Calculated properties

Formula & Symmetry & Case & measured & Theory & Remark & Result \\
\hline
InGaSe2 & Pm & sheet, 1 layer & - & PBE+D3(BJ) & - & cleavage energy 0.3 J/m² \\
MoNb$_{2}$TiSi$_{8}$ & C222 & - & - & MS2 & - & density of states within about 0.4 eV of the Fermi level 0.354 states/eV per atom \\
A15 IrTi$_{3}$ & - & Fe dopant on an Ir site (Fe$_{Ir}$), 1 of 8 replaced & - & GGA-PBE & - & lattice constant a 5.005 Å; mean distance from the doped site to its 12 nearest neighbours 2.771 Å; change in volume per atom -0.619 % \\
NbTaAsP & Imm2 & (010) face, film 5.1 angstroms in thickness & - & SevenNet-0 (machine-learned potential) & - & surface energy 1.9 J/m² \\
PtNi & R$\bar{3}$m & - & Ni0.5Pt0.5 (alloy, Fm-3m): ordered moment 0.28 μB (for Ni, magnetic diffuse neutron scattering) & DFT-LDA & - & density of states within about 0.4 eV of the Fermi level 1.453 states/eV per atom; spin polarisation near the Fermi level -43.19 %; largest spin moment on one atom 0.701 μB \\
GaP & - & (110) thin film, about 10 Å thick, with arsenic in place of the outermost phosphorus & - & GGA-PBE & - & calculated band gap 0.9 eV \\
ScInN2 & R-3m & (10-10) surface, 3.8 Å film & - & GGA-PBE & - & ionization potential 4.4 eV \\
Hg4ZnSe5 & R3m & (11-20) surface, 4.3 Å film & - & r²SCAN+D3(BJ) & - & calculated smallest direct gap 1.589 eV \\
HgCs$_{2}$TeS & Pmc2$_{1}$ & - & - & GGA-PBEsol & - & density 5.047 g/cm³; mean distance to the nearest neighbour 2.892 Å; lattice constant a 4.767 Å; lattice constant b 8.289 Å; lattice constant c 10.43 Å; mean distance from S to its nearest neighbour 2.327 Å \\
Gd$_{2}$O$_{2}$Se & P$\bar{3}$m1 & (10$\bar{1}$1) face, film 6.0 angstroms in thickness & - & GGA-PBEsol & - & work function 2.0 eV \\
α-cristobalite SiO$_{2}$ & - & (100) face, film 5.1 angstroms in thickness & bulk SiO2 (P42/mnm): optical gap 8.75 eV (single crystal, 290 K, optical absorption threshold) & PBE0@PBE & - & calculated smallest direct gap 8.378 eV \\
TiTaCAl & R3m & (11$\bar{2}$0) face, film 4.6 angstroms in thickness & - & GGA-PBE & - & calculated band gap 0.0 eV \\
Ga$_{2}$AlIn$_{3}$N$_{6}$ & P31m & - & - & PBE+D3(BJ) & doubtful: it includes the strain energy of another functional's geometry & formation energy -0.3 eV per atom \\
Ge$_{5}$Si$_{2}$C & P3m1 & (11$\bar{2}$0) face, film 7.5 angstroms in thickness & - & GGA-PBE & doubtful: it includes the strain energy of another functional's geometry & surface energy 0.8 J/m² \\
Rb2PdAgF6 & I4/mmm & - & - & GGA-PBEsol & - & lattice constant a 6.112 Å; lattice constant c 8.672 Å; density 5.118 g/cm³; mean distance to the nearest neighbour 2.269 Å; shortest distance between two atoms 2.019 Å \\
Y2Sc2Si3 & P-6m2 & (11-20) surface, 4.7 Å film & - & r²SCAN & - & ionization potential 3.5 eV \\
Mg$_{3}$SSe$_{2}$ & P3m1 & (11$\bar{2}$0) face, film 4.2 angstroms in thickness & - & DFT-LDA & - & ionization potential 6.6 eV \\
Zn$_{5}$CdSe$_{5}$Te & Cm & neutral vacancy on the Zn sublattice (V$_{Zn}$) (site 3 of 5), vs. pure elements, 36 atoms/cell & - & r²SCAN & - & formation energy 3.5 eV \\
GeSi$_{2}$C$_{2}$Sn & I$\bar{4}$m2 & (100) face, film 5.2 angstroms in thickness & - & r²SCAN & - & mean distance to the nearest neighbour 2.014 Å; distance between the film's outermost nuclei 4.552 Å; shortest distance between two atoms 1.829 Å \\
GaN & - & (110) film, about 8 Å thick, with In for the outermost Ga & - & LAK & - & ionization potential 4.8 eV \\
PdCo$_{2}$ & I4/mmm & (110) face, film 5.6 angstroms in thickness & - & GGA-PBE & - & net magnetic moment 1.4 μB per atom \\
Si$_{3}$GeSn$_{2}$ & P3m1 & (11$\bar{2}$0) face, H-passivated thin film, t = 6.1 Å & - & GGA-PBEsol & - & calculated smallest direct gap 1.320 eV \\
TaVC$_{2}$ & R$\bar{3}$m & W dopant on a Ta site (W$_{Ta}$), 1 of 7 replaced & - & GGA-PBE & - & density of states within about 0.4 eV of the Fermi level 0.452 states/eV per atom \\
PtNi$_{3}$GeSi$_{3}$ & Pm & - & - & GGA-PBE & - & volume 13 Å³ per atom \\